DFT results

Li4NCl [#166] / DFT-HSE06 / computed bandgap 2.84 eV
sodium platinum oxide Na2PtO2 [#71] / DFT-r2SCAN / ΔHf -1.25 eV per atom
H in Rh with 8000 ppm Cu at 145 °C and +0.7 GPa / PBE with harmonic solubility and trapping (remark: positive pressure is hydrostatic tension) / log₁₀ of the apparent Sieverts' constant KS in mol/(m³·√Pa) -2.77
YNiSb [F-43m] / DFT-r2SCAN / mean atomic volume 21.1 Å3/atom [experiment: volume = 20.96 Å³/atom (diffraction)]
thallium in copper at −0.7 GPa and 430 °C / VASP (PBE) (remark: positive pressure is hydrostatic tension) / solute-vacancy binding energy Eb 0.397 eV / activation barrier for impurity exchange with a neighbouring vacancy 0.160 eV / activation energy Ea of the impurity diffusion coefficient 1.49 eV / log10 of the impurity diffusion coefficient in cm² s⁻¹ -12.76
Be3Al2Si6O18 [#192] / DFT-r2SCAN / net spin moment 0.00 μB per atom
SrGe2 [P-3m1], (11-20) surface / DFT-PBE / surface energy σ 0.57 J m-2
AcRu2 intermetallic [#194], (0001) facet, alt. termination / DFT-PBE / surface energy σ 1.05 J m-2
zirconium copper arsenide ZrCuAs2 [#129], (102) facet / learned potential, on a structure that it relaxed and DFT didn't / adsorption energy of atomic hydrogen with the structure optimized and evaluated by a machine-learning potential -0.78 eV / energy of adsorption of CH3 from a machine-learning force field (MLFF) at the MLFF-relaxed geometry -0.19 eV / ΔE_ads(H) − ΔE_ads(CH3) (MLIP energies, MLIP-relaxed geometry) -0.59 eV
GdLu2Cd3 [P4/mmm] / DFT-r2SCAN / net spin moment 1.32 μB per atom
SrNb2O3(PO4)2 [Cm] / DFT-r2SCAN / ΔHf -2.83 eV per atom
cesium gold gallium antimonide CsAu3Ga2Sb2 [#115], (001) facet, alt. termination / r²SCAN+rVV10 / surface energy σ 0.47 J m-2
barium aluminum tin fluoride Ba3AlSnF5 [#166] / DFT-r2SCAN / ρ 4.87 g cm⁻³ / energy of cohesion 4.94 eV per atom
cadmium chloride CdCl2 [#164] / G0W0 from r²SCAN / computed Eg,dir − Eg (G0W0, no excitonic effects) 0.14 eV
ZrCuAu2 intermetallic [#225], (111) facet / DFT-r2SCAN / E_vac − EF 4.70 eV
lithium aluminum selenide Li3AlSe3 [#1] / DFT-r2SCAN / computed bandgap 3.22 eV
Al3BO6 [#31] / DFT-r2SCAN / mean atomic volume 8.4 Å3/atom
barium platinum hydride Ba2Pt2H [#71] / DFT-r2SCAN / mean atomic volume 27.8 Å3/atom
barium silicide BaSi [#63], (010) facet / DFT-PBE / E_vac − EF 1.64 eV
samarium silver selenide SmAgSe2 [#113] / DFT-HSE06 (remark: 4f levels left out) / computed direct gap Eg^dir 1.77 eV
CsPd5Pb3 intermetallic [#123], (001) facet / DFT-r2SCAN / surface energy σ 0.26 J m-2
Al5As4P [#36], hydrogen at an interstitial site / r²SCAN, against HSE06's band edges / defect donor level below the conduction band edge 1.55 eV / acceptor level of interstitial hydrogen above the valence-band maximum 0.89 eV / ionisation energy of the defect's deepest level with respect to the closer band edge 0.89 eV
cadmium hafnium oxide CdHfO3 [#148] / DFT-r2SCAN / optical permittivity ε_opt 4.29 / minimum optical phonon frequency at q = 0 106 cm^-1 / frequency of the highest optical mode at the Γ point (LO–TO splitting included) 668 cm^-1
Al2O3: the α-Al2O3(0001) surface with 2 Al and 2 F added, and 1 O removed, structure ba6846 / our DFT code (PBEsol) / ΔE vs. initial structure -0.44 eV